Calculated properties

PBEsol run on Na2Zn2CSe [P4mm], uniaxial strain ε = +2.4% along [001] finished: orientationally averaged effective hole mass (harmonic average) = 0.778 mₑ, strain energy per atom = 0.463 meV per atom, σ (uniaxial, tension positive) = 0.791 GPa
r2SCAN run on Ge5Si [Imm2], +1.5% biaxial strain in (001), no Poisson relaxation finished: average distance from each atom to its closest neighbor = 2.443 Å, distance from silicon to the closest atom in its first coordination shell = 2.424 Å, longest Si–neighbour distance in the first coordination sphere = 2.439 Å
PBE run on IrAgCd4Al2 [R3m], at 20 GPa finished: near-Fermi-level density of states (DOS, window half-width ≈ 0.2 eV) = 0.246 states/eV per atom
MACE-MPA-0 (machine-learned potential) run on B27 TiSi, (010) in-plane biaxial strain of -1.5% finished: atomic volume = 14 Å3/atom
vdW-DF-cx run on Ca2N [R-3m] (remark: without LO-TO splitting) finished: highest phonon wavenumber at q = 0 (without LO–TO splitting) = 413 1/cm
PBEsol run on Cr2Se3 [R-3], uniaxial strain ε = +2.25% along [0001] finished: average transverse strain = -0.620 %
PBEsol run on Ca2TiSiO6 [P4/mmm], uniaxial strain ε = +0.5% along [110] finished: atomic volume = 10 Å3/atom; vs experiment: unstrained Ca2TiSiO6 (Fm-3m): volume = 10.17 Å³/atom (diffraction)
PBEsol run on AlYO3 [P3m1] finished: lowest ω_opt(Γ) (< 0 if imaginary) = 140.0 1/cm, mean electronic dielectric constant ε∞ = 4.090; vs experiment: AlYO3 (orthorhombic distorted perovskite (Pbnm), Pnma): electronic permittivity = 3.677 (single crystal, along a, 300 K, spectroscopic ellipsometry)
PW91 run on SrMnBi2 [I-4m2], uniaxial strain ε = +2.25% along [110] finished: highest spin magnetic moment among all atomic sites = 3.820 μB; vs experiment: unstrained SrMnBi2 (I4/mmm): ordered moment = 3.75 μB (single crystal, for Mn, 10 K, single-crystal neutron diffraction)
PBE run on In5N2Sb3 [I-4m2], +1.6% biaxial strain in (001), no Poisson relaxation finished: average distance from each atom to its closest neighbor = 2.534 Å, distance from nitrogen to the closest atom in its first coordination shell = 2.336 Å, longest N–neighbour distance in the first coordination sphere = 2.353 Å
PBE run on LaAgZn [P-6m2], uniaxial strain ε = -1% along [11-20] finished: unit-cell edge length c = 3.701 Å, volumetric mass density = 7.231 g/cc, average distance from each atom to its closest neighbor = 2.912 Å, distance from lanthanum to the closest atom in its first coordination shell = 3.290 Å, longest La–neighbour distance in the first coordination sphere = 3.701 Å, average transverse strain = 0.446 %
AM05 run on Mo3AlC2 MAX phase, (0001) in-plane biaxial strain of +1.2% finished: near-Fermi-level density of states (DOS, window half-width ≈ 0.4 eV) = 0.726 states/eV per atom
PBE+D3(BJ) run on Ti2P2As3Cl3 [Cm] finished: near-Fermi-level density of states (DOS, window half-width ≈ 0.2 eV) = 0.548 states/eV per atom
PBE run on KGeAsF2 [P-6m2], at 1.5 GPa finished: lattice parameter a = 4.204 Å, unit-cell edge length c = 6.733 Å, volumetric mass density = 3.619 g/cc, average distance from each atom to its closest neighbor = 2.237 Å, average distance from the F site to its first coordination shell = 1.989 Å
PBE run on SrZrFe4 [F-43m], at 12 GPa finished: highest spin magnetic moment among all atomic sites = 1.885 μB
PET-MAD-S 1.6 (machine-learned potential) run on Ti2N [R-3m] finished: atomic volume = 12 Å3/atom; vs experiment: Ti2N (I41/amd): volume = 12.58 Å³/atom (diffraction)
PBEsol run on WMoTe4, free-standing 2D crystal, biaxial in-plane strain ε = +0.8% (remark: without LO-TO splitting) finished: highest phonon wavenumber at q = 0 (without LO–TO splitting) = 286 1/cm
SevenNet-0 (machine-learned potential) run on Co4HfZrNi4 [Cmmm] finished: lowest ω_opt(Γ) (< 0 if imaginary) = -60.90 1/cm
LDA run on rutile HfO2 [P42/mnm] finished: energy relative to the P21/c phase = 88.24 meV per atom
PBE run on In3AlO6 [R3], +3% [11-20]/[0001] shear strain finished: conduction-band effective mass = 0.19 mₑ
PBEsol run on ZnPtF6 [R-3], [11-20] axis strained by +1%, remaining dimensions unchanged finished: average distance from each atom to its closest neighbor = 1.952 Å, distance from zinc to the closest atom in its first coordination shell = 2.018 Å, longest Zn–neighbour distance in the first coordination sphere = 2.026 Å
r2SCAN run on TiSeTe [P-6m2], on the lattice of MoSeTe finished: near-Fermi-level density of states (DOS, window half-width ≈ 0.2 eV) = 0.630 states/eV per atom
LDA run on BiSbSe2Te [R3m] finished: lowest ω_opt(Γ) (< 0 if imaginary) = 54.64 1/cm
PBE run on brookite (TiO2), uniaxial strain ε = -1.5% along [010] finished: strain energy per atom = 1.445 meV per atom, σ (uniaxial, tension positive) = -2.607 GPa